Computed values

With BLYP, we obtain for TaCoNiAl (#216) a volume of 13.7 Å³ per atom.

Calculations on Ba2SrCoSe6 (#225) with DFT-PBEsol yield a volume of 27.2 Å³ per atom.

With DFT-PBEsol, we obtain for HgInAsS (R3m) a volume of 27.0 Å³ per atom.

With DFT (r2SCAN), we obtain for AuPdNiGa (Pmmm) a volume of 14.2 Å³ per atom.

When unstrained Zr3GeO8 (I-42m) is measured, the volume is 10.91 Å³/atom (diffraction). Calculations on Zr3GeO8 (#121) (uniaxial strain ∥ [001]: +1.6%) with PET-OMAD-S (machine-learned potential) yield a volume of 11.0 Å³ per atom.

Calculations on YPt2Ge2 (#129) (pressurized to 9 GPa) with hybrid DFT (HSE06) yield a volume of 17.2 Å³ per atom.

With rev-vdW-DF2, we obtain for ZrHf2Se4Te2 (#156) a volume of 26.5 Å³ per atom.

Experimentally, C14H4S12 (P21) has a volume of 16.21 Å³/atom (210 K, diffraction). Calculations on C14H4S12 (#4) with r2SCAN+D4 yield a volume of 16.0 Å³ per atom.

When unstrained Ba2OTe (P4/nmm) is measured, the volume is 31.49 Å³/atom (200 K, diffraction). Calculations on Ba2OTe (#129) ((001) plane strained biaxially by -1%) with DFT (r2SCAN) yield a volume of 31.8 Å³ per atom.

With DFT-PBEsol, we obtain for La2Pd2O7 (Fd-3m) a volume of 12.9 Å³ per atom.

With DFT (r2SCAN), we obtain for Sc2Pt2Al (Immm) a volume of 18.2 Å³ per atom.

With HISS+SOC, we obtain for Ni3PdInBi (#187) a volume of 15.1 Å³ per atom.

When unstrained Li2O (Fm-3m) is measured, the volume is 8.23 Å³/atom (diffraction). With hybrid DFT (HSE06), we obtain for anticotunnite Li2O (uniaxial strain ∥ [001]: +1.5%) a volume of 7.6 Å³ per atom.

With DFT-PBEsol, we obtain for Ga3Al2P4Bi (#160) a volume of 22.2 Å³ per atom.

Calculations on Pt10GaPb (#47) with HISS yield a volume of 15.5 Å³ per atom.

Calculations on Li2AgF3 (#164) with PET-MAD-S 1.6+D3(BJ) (machine-learned potential) yield a volume of 9.8 Å³ per atom.